{"formula": "Sn2SiGeSe4S4", "case": "2D slab", "xc": "PBE", "computed VBM–CBM gap [eV]": 0.46}
{"formula": "PbSnSTe", "sg": "R3m", "xc": "r²SCAN0", "computed maximum gap around the Fermi energy [eV]": 1.567, "computed HOMO-LUMO energy gap ΔE_HL [eV]": 1.567}
{"formula": "FeBiI", "sg": "Pmn21", "xc": "PBE", "remark": "doubtful", "average volume per atom [Å³ per atom]": 27.0}
{"formula": "titanium trisulfide", "sg": "P21/m", "xc": "GFN1-xTB (tight binding)", "remark": "doubtful", "B_0 [GPa]": 59}
{"formula": "Al5Cr", "sg": "P6322", "case": "iron replacing chromium, 1 in 6", "xc": "PBE", "remark": "doubtful", "total spin moment per cell [Bohr magnetons]": 0.010, "largest local spin magnetic moment μ_spin [Bohr magnetons]": 0.007}
{"formula": "C15b Laves phase SnCu4Mg", "case": "aluminum replacing magnesium, 1 in 4", "xc": "MACE-MPA-0 (machine-learned potential)", "substitution energy E_sub [eV]": 0.58}
{"formula": "CuPt-ordered GaAlAs2", "sg": "R3m", "case": "(11-20) surface, 6.0 Å film", "xc": "revPBE+D3(BJ)", "ionization potential [eV]": 5.11}
{"formula": "Ti2NbVO8", "sg": "P1", "case": "neutral Nb-on-Ti antisite (site 2 of 2), 36-atom cell", "xc": "LDA", "remark": "doubtful: the moment doesn't fit the electron count, so bands are partly filled on this k-mesh", "total spin moment per cell [Bohr magnetons]": 5.698, "largest local spin magnetic moment μ_spin [Bohr magnetons]": 1.115}
{"formula": "Ga3AlN4", "sg": "P-43m", "xc": "PBEsol", "computed VBM–CBM gap [eV]": 2.32, "lab value": "Ga3AlN4 (alloy, P63mc): band gap 3.95 eV (film, 106 nm, 300 K, spectroscopic ellipsometry)"}
{"formula": "GeSi4C4Sn", "sg": "Cm", "xc": "GFN1-xTB (tight binding)", "DOS within ~0.4 eV of E_F [states/eV per atom]": 0.094}
{"formula": "PbSrCl4", "case": "(11-20)-oriented film, about 8 Å thick ({110} on the underlying cubic axes), with Hg for the outermost Pb", "xc": "PBE", "ionization potential [eV]": 6.42}
{"formula": "CdAlGaS4", "sg": "P2", "case": "Sb substituting for Cd (site 2 of 2), 1 in 4", "xc": "PBE", "substitution energy E_sub [eV]": 2.69}
{"formula": "Al3InSb3As", "sg": "R3m", "xc": "HSE06+D3(BJ)", "computed VBM–CBM gap [eV]": 1.14}
{"formula": "Hg5S4Te", "sg": "I-4m2", "xc": "PET-MAD-S 1.6 (machine-learned potential)", "B_0 [GPa]": 50}
{"formula": "GaInN2", "sg": "Pmn21", "xc": "PET-MAD-S 1.6 (machine-learned potential)", "average volume per atom [Å³ per atom]": 13.3}
{"formula": "antifluorite sodium telluride", "xc": "LDA", "heat of formation [eV atom⁻¹]": -0.96, "lab value": "formation enthalpy -351.3 kJ/mol (298 K)"}
{"formula": "Zn2Hg2S3Se", "sg": "P3m1", "xc": "Stillinger-Weber (force field)", "average volume per atom [Å³ per atom]": 23.3}
{"formula": "PtSnS4", "sg": "P2/m", "case": "2D slab, 2 layers", "xc": "MACE-MPA-0+D3(BJ) (machine-learned potential)", "cleavage energy [J/m²]": 0.49}
{"formula": "Al", "case": "(0001) film, about 12 Å thick", "xc": "PBE", "cell length a [Å]": 2.854, "mean NN distance [Å]": 2.854, "height difference Δz between the highest and lowest atoms [Å]": 9.490}
{"formula": "Ge2STe (11-20)", "sg": "R3m", "case": "8.0 Å film", "xc": "PBE", "CBM depth below vacuum [eV]": 4.01}
{"formula": "TaNSe", "sg": "P21/c", "xc": "PBEsol", "cell length a [Å]": 5.337, "unit-cell edge length b [Å]": 5.760, "unit-cell parameter c [Å]": 5.646, "volumetric mass density [g/cc]": 10.57, "mean NN distance [Å]": 2.223, "angle β between the conventional lattice vectors a and c [degrees]": 97.30}
{"formula": "LiPSe2", "sg": "Cc", "case": "neutral phosphorus vacancy, under +2.4% of biaxial strain in the (100) plane (on the ordered crystal's own axes), 32-atom cell", "xc": "PBEsol+D3(BJ)", "remark": "doubtful", "total spin moment per cell [Bohr magnetons]": 0.333, "largest local spin magnetic moment μ_spin [Bohr magnetons]": 0.090}
{"formula": "MnSSe", "sg": "P2/m", "case": "2D slab, 2 layers", "xc": "LDA", "magnetic moment per atom [μB/atom]": 0.87}
{"formula": "Zr4Ba2CaSrO12", "sg": "I4/mmm", "xc": "r²SCANh", "computed VBM–CBM gap [eV]": 4.63}
{"formula": "AlScGa2O6", "sg": "P1", "xc": "r²SCAN+rVV10", "average volume per atom [Å³ per atom]": 10.7}
{"formula": "W2Pt3Au3", "sg": "P4mm", "xc": "PBE", "cell length a [Å]": 3.968, "unit-cell parameter c [Å]": 8.416, "volumetric mass density [g/cc]": 19.35, "mean NN distance [Å]": 2.783, "average distance between W and its 12 nearest neighbours [Å]": 2.864}
{"formula": "Ti4CuLiS8", "sg": "F-43m", "xc": "PBE", "G_H [GPa]": 29.03, "Hill-averaged Young's modulus [GPa]": 77.55, "maximum zone-centre phonon frequency ω_max of the modelled cell [1/cm]": 428.5, "ΔE_mix vs. Fd-3m LiTi2S4 and Fd-3m CuTi2S4 [meV atom⁻¹]": 2.543}
{"formula": "lithium aluminide", "case": "(110)-oriented film, about 11 Å thick", "xc": "r2SCAN", "WF [eV]": 4.10}
{"formula": "Ga4Te3Se", "sg": "P3m1", "case": "cadmium replacing gallium (site 3 of 4), 6.25% Cd", "xc": "r²SCAN+D3(BJ)", "remark": "doubtful: the moment doesn't fit the electron count, so bands are partly filled on this k-mesh", "total spin moment per cell [Bohr magnetons]": 0.556, "largest local spin magnetic moment μ_spin [Bohr magnetons]": 0.036}
{"formula": "WMoS4", "sg": "P-3m1", "case": "neutral S-on-Mo antisite, 48-atom cell, from the pure elements", "xc": "MACE-MPA-0+D3(BJ) (machine-learned potential)", "E_form [eV]": 5.34}
{"formula": "LiNbO3", "sg": "C2/c", "case": "(001) surface, 9.8 Å film", "xc": "HSEsol", "computed VBM–CBM gap [eV]": 4.15, "lab value": "bulk LiNbO3 (R3c): optical gap 3.78 eV"}
{"formula": "SnGeO4 (100)", "sg": "Cmmm", "case": "12.9 Å film", "xc": "HSE06@PBE", "CBM depth below vacuum [eV]": 7.00}